{"formula": "PdAuAl4", "sg": "#166", "xc": "PW91", "remark": "doubtful: it includes the strain energy of another functional's geometry", "formation energy [eV per atom]": -0.56}
{"formula": "PbSiCTe", "case": "neutral vacant lead site in a sheet, 36-atom cell", "xc": "PW91", "remark": "doubtful: the moment doesn't fit the electron count, so bands are partly filled on this k-mesh", "net magnetic moment of the simulation cell (spin only) [μB]": 0.500, "maximum atom-resolved spin moment [μB]": 0.046}
{"formula": "Na2Li2ScNbN4", "sg": "#6", "xc": "DFT (PBEsol)", "remark": "doubtful", "direction-averaged hole mass m_h (harmonic mean) [m0]": 0.719}
{"formula": "SiO2", "sg": "Ima2", "case": "N substituting for O (site 3 of 3), 6.25% N", "xc": "PW91", "net magnetic moment of the simulation cell (spin only) [μB]": 1, "maximum atom-resolved spin moment [μB]": 0.704}
{"formula": "Ag3Sn", "sg": "Pmmn", "experimental value": "volume = 18.49 Å³/atom (diffraction)", "xc": "PW91", "volume per atom [Å³ per atom]": 19.6}
{"formula": "antifluorite Mg2Sn", "sg": "Fm-3m", "case": "(111) surface, 15.6 Å film", "xc": "DFT (r2SCAN)", "ionisation energy [eV]": 3.41}
{"formula": "Sn2SiGe3", "sg": "#156", "case": "indium replacing tin (site 2 of 2), 12.5% In", "xc": "DFT (PBEsol)", "N(E) within ~0.4 eV of E_F [states/eV per atom]": 0.130}
{"formula": "monoclinic zirconia(0 1 0)", "case": "10.5 Å film", "xc": "HSE06@PBE", "ionisation energy [eV]": 4.83}
{"formula": "Cu3Pt", "sg": "#221", "case": "rhodium replacing copper, 1 in 24", "xc": "DFT (PBE)", "N(E) within ~0.4 eV of E_F [states/eV per atom]": 0.504}
{"formula": "Janus PtSSe", "sg": "P3m1", "case": "sheet, 2 layers", "xc": "PBE+D3(BJ)", "cleaving energy [J/m²]": 0.73}
{"formula": "vacancy-ordered double perovskite Rb2PdCl6", "sg": "Fm-3m", "case": "(111) surface, 22.7 Å film", "xc": "SCAN", "ionisation energy [eV]": 7.02}
{"formula": "MoReS3Se", "sg": "#156", "case": "arsenic replacing selenium, 1 in 4", "xc": "optB88-vdW", "remark": "doubtful: the cells may differ in a second way, such as a distortion that only some of them made, so their differences needn't come from the stated change", "N(E) within ~0.4 eV of E_F [states/eV per atom]": 0.272}